## SnSi4C5 (I-4m2)
PBEsol results
cell volume per atom: 11.3 A^3/atom

## RbAgO (I4/mmm), started as I4/mmm
PBEsol results
cell volume per atom: 23.9 A^3/atom
expt.: volume = 23.74 Å³/atom (diffraction)

## bcc Fe
LDA (VWN) results
density of states within about 0.2 eV of the Fermi energy: 0.994 states/eV per atom
Fermi velocity averaged over the Fermi surface: 4.129 10⁵ m/s
degree of spin polarisation around E$_F$: 40.91 %
highest spin magnetic moment among all atomic sites: 2.091 μ_B
expt.: ordered moment = 2.2 μB (bcc, for Fe, 0 K, neutron diffraction)

## CaZnSeTe (P3m1)
GLLB-SC results
conduction-band effective mass: 0.15 m_e